Crystal, Symmetry, Method, Remark, Result, experiment
C20H23N3O7, "P1, No. 1", r2SCAN+rVV10 shifted to the HSE06 gap, -, n(589 nm) at 11° from the a axis 1.62; refractive index at 589 nm at 15° to the c axis 1.88; principal refractive index at 589 nm (25° from b) 1.93, -
C14H14CdN6O3S2, "C2/c, No. 15", r2SCAN+rVV10 shifted to the HSE06 gap, -, refractive index at 589 nm at 36° to the c axis 1.58; n(589 nm) at 31° from the a axis 1.95; refractive index along the b axis at 589 nm 1.99, -
Y-Pt-Zn compound YPtZn, "Cmcm, No. 63", r2SCAN, -, elastic constant C44 43.0 GPa; elastic constant C55 63.4 GPa; elastic constant C66 42.7 GPa, -
Sr-Sn-Bi compound Sr2SnBi4, "P-4m2, No. 115", r2SCAN+rVV10, -, mean Bader charge on strontium atoms 1.36 e; mean Bader charge on tin atoms -0.04 e; mean Bader charge on bismuth atoms -0.67 e, -
Ca8Mg2Pt, C2/m, r2SCAN, -, hyperbolic spectral bandwidth Δ(ħω) 0.00 eV; mean interband ε″ (800–2500 nm) 29, -
rubidium dysprosium hafnium sulfide (Rb3Dy3HfS8), "R-3m, No. 166", r2SCAN+rVV10, -, mean atomic volume 27.7 Å^3/atom, -
PbCd(CO3)2, R-3, r2SCAN, -, E_f -1.48 eV/atom, -
Mg6In2Ga, P-62m, r2SCAN, -, abs(CQ) for Ga 26.5 MHz; highest nuclear quadrupole resonance frequency of gallium 13.3 MHz, -
C6H3B3F9K3, "P-1, No. 2", r2SCAN + spin-orbit coupling, -, magnitude of the valence-band spin splitting 0.00 meV; coefficient α of the SOC-induced valence-band spin splitting 0.00 eV Å; spin-orbit-induced spin splitting in the conduction band 0.00 meV; spin-splitting parameter α of the conduction band 0.00 eV Å, -
La-Au-Ga compound La2Au3Ga, "Pmm2, No. 25", r2SCAN, "metallic, and in good metals electrons carry most of the heat", B/G 3.21; longitudinal acoustic velocity 3.26 km s⁻¹; S-wave velocity VS 1.53 km s⁻¹; average acoustic velocity 1.72 km s⁻¹; Debye temperature 178 K; minimum phonon thermal conductivity 0.42 W/mK, -
Lu-Fe compound LuFe2, "P6_3/mmc, No. 194", r2SCAN, -, distance between nearest iron atoms 2.52 Å; minimum Lu–Fe interatomic distance 3.00 Å, -
magnesium selenide (MgSe), "R3m, No. 160", r2SCAN+rVV10, -, shear modulus 16.9 GPa; Young's modulus (Y) 45.8 GPa; ν 0.35; ρ_calc 3.29 g cm⁻³; modulus of hydrostatic compression 50.8 GPa; universal anisotropy index A^U 0.25, "MgSe (Fm-3m): bulk modulus = 62.8 GPa (powder, energy-dispersive X-ray diffraction under pressure); MgSe (phase not stated): density = 4.21 g/cm³"
Ti3NiSi3, C2/m, r2SCAN, -, Fermi-level density of states 0.58 per eV per atom, -
rubidium copper oxide (RbCuO), "I4/mmm, No. 139", r2SCAN, -, energy spacing of the two uppermost valence bands 0.32 eV, -
C13H14MnNO3, "C2, No. 5", r2SCAN+rVV10, -, magnetization M 0.00 μ_B/atom, -
barium nickel osmium oxide (Ba2NiOsO6), "P-3m1, No. 164", r2SCAN+U, -, O 2p electron count per atom (filled states) 5.1; centroid of the occupied O 2p PDOS (EF = 0) -3.60 eV, -
barium copper palladium fluoride (BaCuPd2F8), "P-1, No. 2", r2SCAN shifted to the HSE06 gap, -, refractive index at 589 nm at 37° to the c axis 1.67; principal refractive index at 589 nm (38° from b) 1.82; n(589 nm) at 51° from the a axis 1.88, -
hexagonal W2N3, -, r2SCAN+rVV10, -, W 5d electron count per atom (filled states) 3.9; centroid of the occupied W 5d PDOS (EF = 0) -4.44 eV; N 2p electron count per atom (filled states) 3.9; centroid of the occupied N 2p PDOS (EF = 0) -4.57 eV, -
ZnRa2TeO6, "Fm-3m, No. 225", r2SCAN + spin-orbit coupling, -, magnitude of the valence-band spin splitting 0.00 meV; coefficient α of the SOC-induced valence-band spin splitting 0.00 eV Å; spin-orbit-induced spin splitting in the conduction band 0.00 meV; spin-splitting parameter α of the conduction band 0.00 eV Å, -
Sc8C3OSe3, "R-3m, No. 166", r2SCAN, -, average atomic basin volume of scandium from Bader analysis 11.5 Å^3; average atomic basin volume of carbon from Bader analysis 19.9 Å^3; average atomic basin volume of oxygen from Bader analysis 14.7 Å^3; average atomic basin volume of selenium from Bader analysis 27.3 Å^3, -
Ta-Rh-Pd compound Ta2RhPd6, "C2/m, No. 12", r2SCAN, -, DOS(EF) (with SOC) 0.50 per eV per atom, -
SrYAuTe2S, Cmcm, r2SCAN+rVV10, -, principal EFG component Vzz at the Sr site -0.83 ×10²¹ V/m²; strontium electric field gradient (EFG) asymmetry parameter 0.79; abs(CQ) for Sr 6.09 MHz; highest nuclear quadrupole resonance frequency of strontium 0.961 MHz; principal EFG component Vzz at the Y site -1.86 ×10²¹ V/m²; yttrium electric field gradient (EFG) asymmetry parameter 0.41, -
AlBa2O3F, "P4/nmm, No. 129", r2SCAN, -, shear modulus 46.7 GPa; Young's modulus (Y) 121 GPa; ν 0.29; ρ_calc 5.79 g cm⁻³; modulus of hydrostatic compression 94.6 GPa; universal anisotropy index A^U 1.4, -
PaCs2IBr5, "I4mm, No. 107", r2SCAN+rVV10, -, electron band mass 21.00 m0, -